{"compound": "Sr2PbO4-type Cd2O4Sn", "system": "Si substitutional on Cd (SiCd), 1 of 8 replaced", "method": "r²SCAN", "lattice parameter a [Å]": 5.739, "unit-cell parameter b [Å]": 9.829, "c [Å]": 3.220, "average distance from the dopant site to its 6 nearest neighbors [Å]": 2.329, "ΔV_atom/V_atom [%]": 2.180}
{"compound": "Sb2Se2Te", "space_group": "R3m, no. 160", "system": "Hg substitutional on Sb (HgSb) (next to 3 Se and 3 Te), 1 of 14 replaced", "method": "rVV10", "lattice parameter a [Å]": 4.204, "average distance from the dopant site to its 6 nearest neighbors [Å]": 3.101, "ΔV_atom/V_atom [%]": -0.540}
{"compound": "ordered Fe2Ga0.5Al2.5", "space_group": "P4/mmm, no. 123", "system": "Li substitutional on Ga (LiGa), 1 of 4 replaced", "method": "GGA-PBEsol", "lattice parameter a [Å]": 2.886, "c [Å]": 14.70, "average distance from the dopant site to its 14 nearest neighbors [Å]": 2.834, "ΔV_atom/V_atom [%]": 0.007}
{"compound": "Cu5Ni3Pt2", "space_group": "P-6m2, no. 187", "system": "Au substitutional on Pt (AuPt), Au doping level: 25%", "method": "GGA-PBEsol", "lattice parameter a [Å]": 2.600, "c [Å]": 20.78, "average distance from the dopant site to its 12 nearest neighbors [Å]": 2.676, "ΔV_atom/V_atom [%]": 0.900}
{"compound": "Cl2PRh", "system": "As substitutional on P (AsP) in a sheet, 1 of 9 replaced", "method": "r²SCAN", "lattice parameter a [Å]": 3.498, "out-of-plane distance between the outermost atoms [Å]": 4.875, "average distance from the dopant site to its 4 nearest neighbors [Å]": 2.313, "change in the in-plane area per atom [%]": 0.846}
{"compound": "In3PAs2", "space_group": "P-3m1", "method": "r²SCAN", "lattice parameter a [Å]": 3.968, "c [Å]": 9.773, "ρ_calc [g/cm3]": 6.545, "average nearest-neighbor distance [Å]": 2.793, "shortest interatomic distance d_min [Å]": 2.762}
{"compound": "Pd3Pt12V", "space_group": "P4/mmm, no. 123", "system": "Fe substitutional on Pt (Fe_Pt) (site 2 of 5), Fe doping level: 8.33%", "method": "GGA-PBEsol", "lattice parameter a [Å]": 3.879, "c [Å]": 15.51, "average distance from the dopant site to its 12 nearest neighbors [Å]": 2.710, "ΔV_atom/V_atom [%]": -1.054}
{"compound": "AgPdSn4", "space_group": "P4/mmm, no. 123", "method": "r²SCAN", "lattice parameter a [Å]": 4.684, "c [Å]": 6.582, "ρ_calc [g/cm3]": 7.925, "average nearest-neighbor distance [Å]": 2.839, "shortest interatomic distance d_min [Å]": 2.827}
{"compound": "ordered CdSe0.75Te0.25", "space_group": "Pm, no. 6", "system": "P substitutional on Se (PSe) (site 3 of 3), 1 of 12 replaced", "method": "r²SCAN", "lattice parameter a [Å]": 7.239, "unit-cell parameter b [Å]": 4.346, "c [Å]": 7.655, "average distance from the dopant site to its 4 nearest neighbors [Å]": 2.501, "ΔV_atom/V_atom [%]": -0.898}
{"compound": "Cu2Pd2Sn", "space_group": "C2/m, no. 12", "system": "Ni substitutional on Pd (NiPd), 1 of 12 replaced", "method": "r²SCAN", "lattice parameter a [Å]": 8.028, "unit-cell parameter b [Å]": 4.009, "c [Å]": 5.759, "average distance from the dopant site to its 12 nearest neighbors [Å]": 2.706, "ΔV_atom/V_atom [%]": -1.093}
{"compound": "high-pressure clinoenstatite (MgO3Si)", "space_group": "C2/c, no. 15", "system": "Sb substitutional on Si (SbSi), 1 of 12 replaced", "method": "r²SCAN", "lattice parameter a [Å]": 9.439, "unit-cell parameter b [Å]": 8.851, "c [Å]": 5.108, "average distance from the dopant site to its 4 nearest neighbors [Å]": 1.975, "ΔV_atom/V_atom [%]": 2.827}
{"compound": "InO6ScZn3", "space_group": "R3m, no. 160", "system": "Zr substitutional on In (ZrIn), 1 of 4 replaced", "method": "r²SCAN", "lattice parameter a [Å]": 3.369, "c [Å]": 41.87, "average distance from the dopant site to its 6 nearest neighbors [Å]": 2.139, "ΔV_atom/V_atom [%]": 0.665}
{"compound": "B27-BTi", "method": "r²SCAN", "lattice parameter a [Å]": 6.111, "unit-cell parameter b [Å]": 3.049, "c [Å]": 4.562, "ρ_calc [g/cm3]": 4.585, "average nearest-neighbor distance [Å]": 2.081, "shortest interatomic distance d_min [Å]": 1.812, "expt.": "a = 6.14, c = 4.57 Å (polycrystal, Debye-Scherrer X-ray powder diffraction, on the paper's own axes), density = 4.57 g/cm³"}
{"compound": "Ca2HgSn", "space_group": "Fm-3m, no. 225", "method": "r²SCAN", "lattice parameter a [Å]": 7.641, "ρ_calc [g/cm3]": 5.947, "average nearest-neighbor distance [Å]": 3.309, "shortest interatomic distance d_min [Å]": 3.309}
{"compound": "Al2CoHf", "system": "(001)-oriented film, with a thickness of about 13 Å, orientation given in the ordered crystal's own axes", "method": "GGA-PBEsol", "lattice parameter a [Å]": 3.944, "unit-cell parameter b [Å]": 9.281, "average nearest-neighbor distance [Å]": 2.457, "out-of-plane distance between the outermost atoms [Å]": 12.39}
{"compound": "C3Nb2Zr2", "space_group": "C2/m, no. 12", "method": "r²SCAN", "lattice parameter a [Å]": 10.97, "unit-cell parameter b [Å]": 3.273, "c [Å]": 5.547, "ρ_calc [g/cm3]": 6.951, "average nearest-neighbor distance [Å]": 2.208, "β (conventional cell) [degrees]": 104.0}